First-principles data

crystal & symmetry & system & lab value & method & remark & result \\
\hline
O6 Pt1 Y2 Zn1 & C2/m, no. 12 & - & - & PBEsol & - & cell volume per atom 11.7 A^3/atom \\
H8 N2 S2 Si4 & C2/c, no. 15 & - & - & HSE06 & doubtful: it includes the strain energy of another functional's geometry & formation energy per atom -0.19 eV/atom \\
C4 Si1 & R3m, no. 160 & -2.4% uniaxial strain along [0001] & - & GFN1-xTB (tight binding) & - & directionally averaged hole effective mass (harmonic mean) 0.989 m0 \\
Ge1 Hf3 Si1 Ta1 & Aem2, no. 39 & - & - & PBEsol & - & cell volume per atom 17.8 A^3/atom \\
As1 Ga5 P2 Sb2 & I-4m2, no. 119 & - & - & HSE06 & - & computed minimum vertical band gap 1.052 eV; median optical transition energy 4.466 eV \\
TaNbCo2Si4 & P-4m2 & - & - & r²SCAN & - & D_calc 7.935 g/cm^3; mean nearest-neighbour distance 2.535 Å; unit-cell edge length a 3.582 Å; cell length c 8.222 Å; mean distance between the silicon site and the 12 closest atoms 2.663 Å \\
Ni1 Pt1 & Pmmn, no. 59 & +2% uniaxial strain along [001] & - & r²SCAN & - & cell volume per atom 13.3 A^3/atom \\
Mg2 O6 Pb1 Zr1 & R3, no. 146 & +2% biaxial strain in the (0001) plane & - & r²SCAN & - & ΔE vs. the undeformed cell 8.883 meV/atom; mean biaxial stress (tension positive) 6.188 GPa \\
Ir4Au5Ni & P4/mmm & - & - & SevenNet-0 (machine-learned potential) & - & Voigt–Reuss–Hill shear modulus 33.04 GPa; Young's modulus (Voigt–Reuss–Hill average) 93.90 GPa; elastic stiffness coefficient c11 278.0 GPa; elastic stiffness coefficient c12 155.5 GPa; elastic stiffness coefficient c13 179.2 GPa; elastic stiffness coefficient c33 213.8 GPa \\
F6 Mg1 V1 & C2/m, no. 12 & +2% biaxial strain in the (100) plane & - & MACE-MPA-0+D3(BJ) (machine-learned potential) & - & ΔE vs. the undeformed cell 3.241 meV/atom; mean biaxial stress (tension positive) 1.758 GPa \\
O3 Te1 & P-421c, no. 114 & at 2 GPa & - & HSE06+D3(BJ) & - & computed minimum vertical band gap 1.926 eV \\
Cd1 Ge1 In1 S4 Tl1 & I222, no. 23 & - & - & PBEsol & - & formation energy per atom -0.42 eV/atom \\
Be1 Mg1 Mn2 Te4 & Cm, no. 8 & +1.5% uniaxial strain along [010] & - & PBEsol & doubtful & directionally averaged hole effective mass (harmonic mean) 1.011 m0 \\
Fe6 Ga2 N1 & P4/mmm, no. 123 & - & - & PBEsol & - & cell volume per atom 10.7 A^3/atom \\
NbO & Pm-3m & -1.5% uniaxial strain along [111] & - & PBEsol+DMFT & - & long-time d-shell moment in the paramagnet (maximum over sites) 0.115 μB; max. d-shell μ_inst 1.581 μB; ratio of the quasiparticle effective mass to the band mass 1.129 \\
Mo1 Se8 Sn2 Ti1 & C2/m, no. 12 & - & - & PET-OMat-S (machine-learned potential) & - & cell volume per atom 26.4 A^3/atom \\
Fe1 Ga1 Ir1 Pt1 & F-43m, no. 216 & - & - & SevenNet-0 (machine-learned potential) & without LO-TO splitting & highest-frequency Γ mode without LO–TO splitting 187 1/cm \\
C7H7N5O2S & P-1, no. 2 & at 3 GPa & - & HSE06+D3(BJ) & - & computed Eg 4.63 eV \\
Co8 Si1 Sn3 Ti4 & R-3m, no. 166 & - & - & r²SCAN & doubtful: the average over energy may be far from the value at the Fermi level itself, and can even change the other way & spin polarisation in the vicinity of the Fermi level 86.43 % \\
Sc2TiN3 & I4/mmm & - & - & r2SCAN+D3(BJ) & - & cell volume per atom 10.5 A^3/atom \\
InSc2Al4N7 & R3m & +2% biaxial strain in the (0001) plane & - & PBEsol & - & cell volume per atom 12.6 A^3/atom \\
Ag1 Au1 In4 La2 & Amm2, no. 38 & - & - & WC & - & electronic DOS in a window of about ±0.2 eV centered on the Fermi energy 0.471 states/eV per atom \\
Re2 U1 & Cmcm, no. 63 & +3% biaxial strain in the (001) plane & - & HSE06 & - & electronic DOS in a window of about ±0.4 eV centered on the Fermi energy 0.911 states/eV per atom \\
VSn2PtS8 & P2/m & -3.6% uniaxial strain along [100], other dimensions held & - & vdW-DF-cx & - & net magnetization 0.08 Bohr magnetons per atom \\
Cu1 Pt2 Zr1 & I4/mmm, no. 139 & - & - & HSE06 & doubtful: it includes the strain energy of another functional's geometry & formation energy per atom -0.98 eV/atom \\
In1 Mg7 & P-6m2, no. 187 & - & - & MACE-MPA-0 (machine-learned potential) & - & formation energy per atom -0.03 eV/atom \\
WMo2Co2 & I4mm & - & - & r²SCAN & - & electronic DOS in a window of about ±0.2 eV centered on the Fermi energy 0.518 states/eV per atom; spin polarisation in the vicinity of the Fermi level -43.48 %; maximum local spin moment 1.280 μB \\
C8H10N14O4 & P-1, no. 2 & -1% biaxial strain in the (001) plane & unstrained C8H10N14O4 (P-1): volume = 9.96 Å³/atom (150 K, diffraction) & HSE06+D3 & - & cell volume per atom 9.8 A^3/atom \\
Co1 Fe3 Mn2 & C2/m, no. 12 & +1.6% biaxial strain in the (001) plane & - & HSE06 & - & electronic DOS in a window of about ±0.2 eV centered on the Fermi energy 0.385 states/eV per atom; spin polarisation in the vicinity of the Fermi level -46.78 %; maximum local spin moment 3.582 μB \\
Ta3WTi2C6 & P-3m1 & - & - & HSE06 & without LO-TO splitting & highest-frequency Γ mode without LO–TO splitting 724 1/cm \\
C9H6FeO8 & P-1 & - & - & HSE06+D3(BJ) & without LO-TO splitting & highest-frequency Γ mode without LO–TO splitting 3202 1/cm \\
Al2TeS4 & C2/m & - & - & DSH & - & computed minimum vertical band gap 3.111 eV \\